Simulation summary

Q: What does r2SCAN meta-GGA give for orthorhombic TiNb$_{2}$Mn [Immm, orthorhombic]?
A: The calculated band gap is 0.00 eV.

Q: What does HSE06 hybrid DFT give for hexagonal La$_{2}$Pd$_{2}$GeAs [P$\bar{6}$m2, hexagonal] (external pressure of 2 GPa)?
A: The calculated band gap is 0.00 eV.

Q: What does r2SCAN meta-GGA give for trigonal ordered Ba$_{0.5}$Sr$_{0.5}$In$_{2}$O$_{4}$ [P$\bar{3}$1m, trigonal]?
A: The calculated band gap is 1.65 eV.

Task: estimate the HSE06 hybrid DFT result for Mo2IrAl9 [P312].
Answer: calculated band gap 0.00 eV

Task: estimate the HSE06 hybrid DFT result for ScSb3Se2Te4 [R3m].
Answer: calculated band gap 0.48 eV

Task: estimate the DFT (PBEsol) result for orthorhombic CsAuMnTe$_{2}$ [Cmme, orthorhombic] (lattice fixed to that of CsAuHgTe$_{2}$).
Answer: calculated band gap 0.32 eV

Task: estimate the PBE0 result for 1T-HfSe$_{2}$ (external pressure of 6 GPa).
Answer: calculated band gap 1.26 eV
In the lab, HfSe2 (P-3m1) at ambient pressure shows a band gap of 1.1 eV.

Q: What does M06-HF give for tetragonal KMg$_{4}$As$_{3}$ [P4/mmm, tetragonal] (lattice fixed to that of KMg$_{4}$Sb$_{3}$)?
A: The calculated band gap is 5.13 eV.

Task: estimate the DFT (PBEsol) result for tetragonal ordered Mg$_{0.5}$Hg$_{0.5}$Te [P$\bar{4}$m2, tetragonal] ((001) biaxial strain, ε$_{∥}$ = +1%, ε$_{⊥}$ = 0).
Answer: calculated band gap 0.54 eV

Task: estimate the HSE06 hybrid DFT result for rhombohedral ordered Ba$_{0.5}$Sr$_{0.5}$HfO$_{3}$ [R3, rhombohedral] (+0.75% shear deformation between [0001] and [11$\bar{2}$0]).
Answer: calculated band gap 6.09 eV

Task: estimate the HSE06 hybrid DFT result for tetragonal ScZnAg$_{2}$ [P4mm, tetragonal].
Answer: calculated band gap 0.00 eV

Q: What does DD-r2SCANH give for monoclinic ordered Hf$_{0.5}$Ti$_{0.5}$O$_{2}$ [P2$_{1}$/m, monoclinic]?
A: The calculated band gap is 4.76 eV.
In experiments on Hf0.5Ti0.5O2 (orthorhombic, Pbcn), the optical gap is 3.42 eV (film, as deposited, indirect allowed transition, XPS Hf:Ti 0.48:0.52, optical absorption).

Task: estimate the DFT (PBEsol) result for GaAl4N2P3 [I-4m2] (-1.6% biaxial strain in the (001) plane).
Answer: calculated band gap 0.00 eV

Q: What does HISS give for rhombohedral Zr$_{2}$Mo$_{3}$Ir [R$\bar{3}$m, rhombohedral] (+3% shear deformation between [11$\bar{2}$0] and [1$\bar{1}$00])?
A: The calculated band gap is 0.00 eV.

Task: estimate the HISS result for Ti3HfC2N2 [Cmmm] (on the lattice of Ti3NbC2N2).
Answer: calculated band gap 0.00 eV

Task: estimate the r2SCAN meta-GGA result for tetragonal YCu$_{2}$Si$_{2}$ [I4/mmm, tetragonal].
Answer: calculated band gap 0.00 eV

Q: What does HSE06 hybrid DFT give for rhombohedral CaMgTl$_{2}$Cl$_{6}$ [R$\bar{3}$, rhombohedral]?
A: The calculated band gap is 5.40 eV.

Task: estimate the HSE06 hybrid DFT result for rhombohedral RbRhTe$_{2}$ [R$\bar{3}$m, rhombohedral].
Answer: calculated band gap 1.04 eV

Task: estimate the BLYP result for tetragonal TaIr$_{2}$Cu [I4/mmm, tetragonal].
Answer: calculated band gap 0.00 eV

Q: What does HSE06 hybrid DFT give for cubic ordered Zn$_{0.5}$Cd$_{0.5}$Ga$_{2}$O$_{4}$ [F$\bar{4}$3m, cubic]?
A: The calculated band gap is 3.73 eV.

Q: What does DFT (PBEsol) give for Ag2CuAl9 [P-3m1]?
A: The calculated band gap is 0.00 eV.

Q: What does HSE06 hybrid DFT give for orthorhombic ZrV$_{3}$CN$_{3}$ [Amm2, orthorhombic]?
A: The calculated band gap is 0.00 eV.

Q: What does HSE06 hybrid DFT give for orthorhombic Be$_{3}$CdSe$_{2}$Te$_{2}$ [Fmm2, orthorhombic]?
A: The calculated band gap is 2.34 eV.

Task: estimate the HSE06 hybrid DFT result for BaSrMgTeO6 [Cm] (remark: doubtful).
Answer: calculated band gap 4.30 eV

Task: estimate the optB86b-vdW result for orthorhombic Ba$_{2}$Cu$_{3}$S$_{5}$ [Cmmm, orthorhombic] ((001) biaxial strain, ε$_{∥}$ = +3%, ε$_{⊥}$ = 0).
Answer: calculated band gap 0.00 eV

Q: What does HSE06 hybrid DFT give for AgCuAl4 [P3m1]?
A: The calculated band gap is 0.00 eV.

Task: estimate the mBEEF result for L12 TiAl$_{3}$ ((001) biaxial strain, ε$_{∥}$ = +1%, ε$_{⊥}$ = 0).
Answer: calculated band gap 0.00 eV
Measurements on unstrained TiAl3 (phase not stated) find a band gap of 0 eV (metallic, no gap).

Task: estimate the vdW-DF-cx result for tetragonal ordered Mg$_{0.5}$Cd$_{0.5}$S [P$\bar{4}$m2, tetragonal].
Answer: calculated band gap 1.90 eV

Q: What does GW (G₀W₀@r2SCAN) give for vacancy-ordered double perovskite Cs$_{2}$ZrBr$_{6}$?
A: The calculated band gap is 5.19 eV.
In experiments on Cs2ZrBr6 (Fm-3m), the optical gap is 3.76 eV (nanostructure, UV-visible absorption onset).

Task: estimate the r2SCAN meta-GGA result for rhombohedral ordered Sc$_{0.5}$Al$_{0.5}$N [R3m, rhombohedral] ((11$\bar{2}$0) biaxial strain, ε$_{∥}$ = -3%, ε$_{⊥}$ = 0).
Answer: calculated band gap 3.39 eV

Task: estimate the r2SCAN meta-GGA result for monoclinic BeHgS$_{2}$ [Cm, monoclinic] (+0.75% (001) biaxial strain).
Answer: calculated band gap 1.49 eV

Task: estimate the PBEsol+D3(BJ) result for zincblende CdSe [F$\bar{4}$3m, cubic].
Answer: calculated band gap 0.54 eV
Experiment gives it a band gap of 1.7 eV (sphalerite, 300 K, direct).